Calculated properties

r²SCAN run on KTlI₂ [P3̄m1] finished: Debye temperature derived from elastic moduli = 105.4 K
GFN1-xTB (tight binding) run on ordered W₀.₅Mo₀.₅SSe [P6̄m2], -1% uniaxial strain parallel to [11̄00] (remark: doubtful: it relaxed to a cell whose proportions differ from the given one's by over 8%) finished: average electron effective mass = 0.84 m0
r²SCAN run on CsCl-type YRh, -0.75% uniaxial strain parallel to [001] finished: electronic density of states near the Fermi level (within about 0.2 eV) = 0.481 states/eV per atom
vdW-DF-cx run on TlMgLaMoO₆ [F4̄3m] finished: formation enthalpy = -2.6 eV atom⁻¹
r²SCAN run on Ba₃Ti₂SnO₉ [Cmmm] finished: calculated Eg^dir = 2.763 eV
PET-OMAD-S (machine-learned potential) run on ordered W₀.₅Mo₀.₅O₃ [P4mm] (remark: without LO-TO splitting) finished: highest phonon wavenumber at q = 0 (without LO–TO splitting) = 997 cm^-1
GGA-PBE run on NaSnS₂ [Fd3̄m] (remark: doubtful: it includes the strain energy of another functional's geometry) finished: relative energy vs. R3̄m ordering = 9.812 meV/atom
PET-MAD-S 1.6 (machine-learned potential) run on Cd3MgS3Se [P3m1] finished: cell volume per atom = 26 A^3/atom
GGA-PBE run on NiCuSe2S2 [P2/m] finished: electronic density of states near the Fermi level (within about 0.2 eV) = 0.549 states/eV per atom
CHGNet 0.3.0 (machine-learned potential) run on Th2Zn17-type Th₂Co₁₇, -3% uniaxial strain parallel to [112̄0] finished: total energy per atom referenced to zero strain = 5.020 meV/atom, tension-positive uniaxial stress = -4.226 GPa
LDA (VWN) run on TiAg [Pm3̄m] finished: magnetic moment per atom = 0.4 Bohr magnetons per atom
AM05 run on ordered Ge₀.₅Si₀.₅O₂ [F4̄3m] finished: cell volume per atom = 19 A^3/atom
HSE03 run on TiGeO4 [Cmmm], on the lattice of SnGeO4 finished: calculated Eg^dir = 2.109 eV
rev-vdW-DF2 run on CdNiGe₂O₄ [Cm] finished: calculated E_gap = 0.0 eV
HSE06@PBE run on GeSe, sheet, +2.4% uniaxial strain along a shortest lattice vector, other dimensions held finished: calculated Eg^dir = 1.348 eV
PET-OMat-S (machine-learned potential) run on ordered GaP₀.₈₇₅Sb₀.₁₂₅ [Cm] finished: formation enthalpy = -0.4 eV atom⁻¹
GGA-PBE run on HfGeO4 [I41md] finished: cell volume per atom = 11 A^3/atom [measured: HfGeO4 (I41/a): volume = 10.34 Å³/atom (diffraction)]
GGA-PBEsol run on AgAuSn₆Bi₂ [C2] finished: crystallographic density Dx = 9.169 g/cm^3, nearest-neighbor distance averaged over all atoms = 2.891 Å, a = 6.607 Å, unit cell dimension b = 11.95 Å, c = 6.584 Å, angle between the a and c axes of the conventional cell = 90.20 deg
r²SCAN run on NiAuSn₈ [C222], biaxial ε∥ = +3%, (001) plane finished: electronic density of states near the Fermi level (within about 0.2 eV) = 0.452 states/eV per atom, direction-averaged in-plane stress σip (positive for tension) = 2.834 GPa
HSE03 run on boron phosphide (BP) [P6̄m2] finished: calculated Eg^dir = 1.115 eV [measured: BP (F-43m): smallest direct gap = 4.25 eV (film, photo- and electroreflectance)]
GGA-PBEsol run on CoPd [P4/mmm], biaxially strained by +2% in the (001) plane, cell otherwise fixed finished: magnetic moment per atom = 1.1 Bohr magnetons per atom [measured: unstrained CoPd (Fm-3m): saturation moment per atom = 1.16 μB (extrapolated to 0 K and infinite field, magnetic induction)]
LDA run on HfReS₂Se₂ [P6̄m2] finished: electronic density of states near the Fermi level (within about 0.2 eV) = 0.447 states/eV per atom
HSE06 run on Sr2ZrHfO6 [P4/mmm], on the lattice of Sr2ZrTiO6 finished: calculated Eg^dir = 5.372 eV
PET-OMat-S (machine-learned potential) run on ordered ScAl₀.₅Ga₀.₅O₃ [R3̄], at 15 GPa finished: cell volume per atom = 10 A^3/atom